{"compound": "TaVO5", "space_group": "Pm", "system": "at 1.5 gigapascals", "experimental value": "TaVO5 (Pnma) at ambient pressure: volume 16.19 Å³/atom (diffraction)", "method": "PBEsol", "mean atomic volume [A^3/atom]": 12}
{"compound": "Si5C3Ge2", "space_group": "Imm2", "method": "GFN1-xTB (tight binding)", "remark": "doubtful: it relaxed to a cell whose proportions differ from the given one's by over 8%", "mean atomic volume [A^3/atom]": 16}
{"compound": "Pt2GeSi", "space_group": "Pm", "system": "at 4 gigapascals", "method": "PBEsol", "mean atomic volume [A^3/atom]": 15}
{"compound": "BaPbHf2O6", "space_group": "P4/mmm", "method": "r2SCAN", "mean atomic volume [A^3/atom]": 14}
{"compound": "AuBiSn2O6", "space_group": "Pmm2", "method": "MACE-MPA-0 (machine-learned potential)", "mean atomic volume [A^3/atom]": 15}
{"compound": "Zn2SSe", "space_group": "P-4m2", "method": "PBE+D3", "mean atomic volume [A^3/atom]": 21}
{"compound": "TiO2", "space_group": "P63/mmc", "experimental value": "TiO2 (P42/mnm): volume 10.39 Å³/atom (diffraction)", "method": "PET-OMAD-S (machine-learned potential)", "mean atomic volume [A^3/atom]": 24}
{"compound": "Ga2NAs", "space_group": "R3m", "method": "PBE", "mean atomic volume [A^3/atom]": 17}
{"compound": "B11 TiAu", "space_group": "P4/nmm", "experimental value": "TiAu (Pm-3m): volume 17.23 Å³/atom (diffraction)", "method": "PBEsol", "mean atomic volume [A^3/atom]": 16}
{"compound": "Ba2SrTi3O9", "space_group": "P3m1", "method": "rigid-ion Morse (force field)", "remark": "doubtful", "mean atomic volume [A^3/atom]": 13}
{"compound": "MoRu", "space_group": "P-6m2", "system": "biaxially strained by +0.8% in the (0001) plane", "method": "PBEsol", "mean atomic volume [A^3/atom]": 14}
{"compound": "Ga3AsSb2", "space_group": "Imm2", "system": "-0.5% uniaxial strain along [010]", "method": "PBE", "mean atomic volume [A^3/atom]": 28}
{"compound": "RuPdIr2Si8", "space_group": "P2/m", "system": "at 2.5 gigapascals", "method": "optB88-vdW", "mean atomic volume [A^3/atom]": 16}
{"compound": "In2GeSiO7", "space_group": "Cm", "method": "PBEsol", "mean atomic volume [A^3/atom]": 12}
{"compound": "GaB5N3P3", "space_group": "P3m1", "system": "at 4.5 gigapascals", "method": "GFN1-xTB (tight binding)", "mean atomic volume [A^3/atom]": 10}
{"compound": "rock-salt manganese(II) oxide", "experimental value": "volume 10.98 Å³/atom (diffraction)", "method": "RPBE", "remark": "not the ground state", "mean atomic volume [A^3/atom]": 12}
{"compound": "GaB3N2P2", "space_group": "P-6m2", "method": "rev-vdW-DF2", "mean atomic volume [A^3/atom]": 14}
{"compound": "Na2CdGe", "space_group": "F-43m", "method": "PET-MAD-S 1.6 (machine-learned potential)", "mean atomic volume [A^3/atom]": 21}
{"compound": "HfWO5", "space_group": "Pmc21", "method": "PBEsol", "mean atomic volume [A^3/atom]": 17}
{"compound": "AuBiS2", "space_group": "P3m1", "method": "PBEsol", "mean atomic volume [A^3/atom]": 26}
{"compound": "CuAu-ordered InGaSb2", "method": "LAK", "mean atomic volume [A^3/atom]": 34}
{"compound": "Ga4Al4P3As5", "space_group": "Pm", "system": "+0.8% uniaxial strain along [010]", "method": "PET-OMat-S (machine-learned potential)", "mean atomic volume [A^3/atom]": 23}
{"compound": "MgZnO2", "space_group": "Pmn21", "system": "at 10 gigapascals", "method": "LDA", "mean atomic volume [A^3/atom]": 11}
{"compound": "Li8PtO6", "space_group": "R-3", "system": "at 2.5 GPa", "method": "PET-MAD-S 1.6 (machine-learned potential)", "mean atomic volume [A^3/atom]": 8}
{"compound": "Be5Pd", "space_group": "F-43m", "system": "biaxially strained by +0.5% in the (110) plane", "method": "PET-OMat-S (machine-learned potential)", "mean atomic volume [A^3/atom]": 9}
{"compound": "AgAl", "space_group": "P-6m2", "experimental value": "AgAl (R-3m): volume 17.18 Å³/atom (diffraction)", "method": "r2SCAN", "mean atomic volume [A^3/atom]": 16}
{"compound": "ZnSnO2", "space_group": "I4mm", "method": "PBE+D3(BJ)", "mean atomic volume [A^3/atom]": 17}
{"compound": "CaZn2P2", "space_group": "P-3m1", "system": "biaxially strained by +3% in the (10-10) plane", "experimental value": "unstrained CaZn2P2 (P-3m1): volume 19.31 Å³/atom (diffraction)", "method": "MACE-MPA-0+D3(BJ) (machine-learned potential)", "mean atomic volume [A^3/atom]": 19}
{"compound": "CoNi3Si8", "space_group": "Pm-3m", "system": "biaxially strained by -0.75% in the (001) plane", "method": "PBEsol", "mean atomic volume [A^3/atom]": 13}
{"compound": "L12 Ni3Pt", "space_group": "Pm-3m", "method": "PET-OMat-S (machine-learned potential)", "mean atomic volume [A^3/atom]": 12}
{"compound": "GeAs2S2Te2", "space_group": "Imm2", "method": "PET-MAD-S 1.6 (machine-learned potential)", "mean atomic volume [A^3/atom]": 25}
{"compound": "Ba2PbTi3O9", "space_group": "P4/mmm", "system": "at 5 gigapascals", "method": "PET-MAD-S 1.6 (machine-learned potential)", "mean atomic volume [A^3/atom]": 12}